First-principles data

We ran r2SCAN+rVV10 on SiBPF10 (Cm) and found that its formation energy per atom is -3.0 eV/atom.

We ran r2SCAN+rVV10 on Hg3Cd3Sb2Br6 (P-3m1) and found that its formation energy per atom is -0.6 eV/atom.

We ran r2SCAN on gadolinium nickelate (R-3c) and found that its volume per atom is 11 Å³ per atom.

We ran HSE06 on Mo2CF2 (P-3m1) and found that its calculated VBM–CBM gap is 0.8 eV.

When MnP-type palladium monosilicide is calculated with r2SCAN, the ρph(300 K) along the best-conducting direction (r2SCAN) is 12.38 μΩ cm.

We ran r2SCAN on LaTiNbO6 (P21/c) and found that its formation energy per atom is -3.4 eV/atom.

We ran r2SCAN+rVV10 on KYTe2 (R-3m) and found that its effective hole mass mh* along the direction of largest mass is 2.28 m0, its splitting between the top two valence bands at the VBM is 0.00 eV, its minimum energy separation to the next conduction band for states near the CBM is 1.86 eV and its smallest energy separation to the next band among states near the valence band maximum is 0.00 eV.

When RbTaO2(OH)2 (Pnma) is calculated with the static χ⁽²⁾, static, by perturbation theory, the static-limit second-order nonlinear coefficient d for identical polarisations at the optimum orientation is 0.00 pm/V and the powder d_eff in the static limit is 0.00 pm/V.

When Y2GeI2 (R-3m) is calculated with r2SCAN+D4, the formation energy per atom is -1.4 eV/atom.

When dicalcium germanide (Fm-3m) is calculated with DD-r2SCANH with spin-orbit coupling, the excess of the smallest direct bandgap over the fundamental bandgap at the DD-r2SCANH level is 0.00 eV.

When Cu2Nb8O21 (C2/m) is calculated with HSE06, the calculated smallest direct gap is 2.15 eV.

We ran r2SCAN on NaCrVO6 (P3) and found that its calculated density is 3.49 g/cc and its energy of cohesion is 4.97 eV/atom.

We ran r2SCAN+rVV10 on AsPS3 (R3m) and found that its volume per atom is 19 Å³ per atom.

We ran PBEsol on Li2TbGa (Fm-3m) and found that its volume per atom is 17 Å³ per atom.

We ran DD-r2SCANH with spin-orbit coupling on orthorhombic TlF (Pbcm) and found that its calculated VBM–CBM gap is 4.6 eV.

When Sr2Ga2I (R-3m) is calculated with PBEsol, the intrinsic (phonon-limited) resistivity along the easy transport direction at 300 K is 63.35 μΩ cm, the ratio of the largest to the smallest principal resistivity is 2.29, the ρph(77 K) from Ziman's resistivity formula is 15.71 μΩ cm, the temperature coefficient of the phonon-limited resistivity at 300 K is 0.35 % per K, the Drude scattering time τ at 300 K is 13.3 fs and the plasma frequency (PBEsol) is 2.17 eV.

When RbSn2F5 (I4/mmm) is calculated with r2SCAN+rVV10, the calculated VBM–CBM gap is 3.6 eV.

When 1T-cobalt ditelluride is calculated with r2SCAN, the calculated density is 7.50 g/cc, the formation energy with respect to competing phases is 16 meV per atom, the energy of cohesion is 3.24 eV/atom and the total DOS at the Fermi energy is 0.46 per eV per atom. In the lab, CoTe2 (marcasite, Pnnm) shows a density of 8 g/cm³ (from X-ray cell) and a cohesive energy of 3.1 eV per atom (atomization enthalpy at 298 K, emf cell).

We ran a learned potential, on a structure that the potential relaxed and DFT didn't on KPdBi (P4/nmm) and found that its MLIP-relaxed volume (no DFT relaxation) is 29.44 Å³ per atom, its ΔEf with both energy and relaxation from an ML potential instead of DFT is -0.326 eV/atom and its energy relative to competing phases from a machine-learning potential, on a geometry optimized with the potential but not with DFT is 76 meV per atom.

We ran r2SCAN+rVV10 on PbPoF6 (R-3) and found that its formation energy per atom is -2.4 eV/atom.

When Mg3Cu2Sn3 (Imm2) is calculated with r2SCAN, the calculated density is 5.35 g/cc, the formation energy with respect to competing phases is 80 meV per atom, the energy of cohesion is 2.95 eV/atom and the total DOS at the Fermi energy is 0.40 per eV per atom.

When Mg2TlPb (Fm-3m) is calculated with r2SCAN, the calculated density is 7.64 g/cc, the energy of cohesion is 2.13 eV/atom and the total DOS at the Fermi energy is 0.384 per eV per atom.

We ran DD-r2SCANH with spin-orbit coupling on wolframite-type GaTaO4 (P2/c) and found that its calculated VBM–CBM gap is 6.0 eV. As measured, it has a band gap of 4.61 eV (powder, diffuse reflectance).

When Ca7Zn4Ga4 (Imm2) is calculated with r2SCAN+rVV10, the formation energy per atom is -0.4 eV/atom.